TiAl2 (Cmmm), +1.5% uniaxial strain along [001]; DFT-PBEsol; average volume per atom 15.7 A^3/atom; vs observed: unstrained TiAl2 (Cmmm): volume = 16.09 Å³/atom (diffraction)
Ta₃Zr₃C₄ (#164), external pressure of 5 GPa; DFT-PBEsol; average volume per atom 13.8 A^3/atom
SnZr₃Hf₄ (#25); MACE-MPA-0 (machine-learned potential); average volume per atom 22.6 A^3/atom
Zr₃Si₃N₈ (#166), +0.5% [11-20] uniaxial strain; PET-OMAD-S (machine-learned potential); average volume per atom 10.8 A^3/atom
cubic ZrO2 (Fm-3m); DFT-PBE; average volume per atom 11.2 A^3/atom; vs observed: volume = 11.34 Å³/atom (diffraction)
La₂NAs (#156); BLYP; average volume per atom 31.2 A^3/atom
LuLaO₃ (#11), +2% (001) biaxial strain; DFT-PBEsol; average volume per atom 14.2 A^3/atom
TaNbO₄ (#8); PBE+D3(BJ); average volume per atom 12.4 A^3/atom
Ta4AlC3 (P63/mmc), +1.2% biaxial strain in the (0001) plane; DFT-r2SCAN; average volume per atom 13.0 A^3/atom; vs observed: unstrained Ta4AlC3 (P63/mmc): volume = 12.64 Å³/atom (293 K, diffraction)
cubic SrTiO3 (Pm-3m), +0.5% uniaxial strain along [111]; SevenNet-l3i5 (machine-learned potential); average volume per atom 12.3 A^3/atom; vs observed: unstrained SrTiO3 (Pm-3m): volume = 11.91 Å³/atom (diffraction)
NbHf₄N₅ (#139), +2.4% (100) biaxial strain; DFT-PBE; average volume per atom 11.9 A^3/atom
SnMnIn₂Te₄ (#121); MACE-MPA-0 (machine-learned potential); average volume per atom 32.8 A^3/atom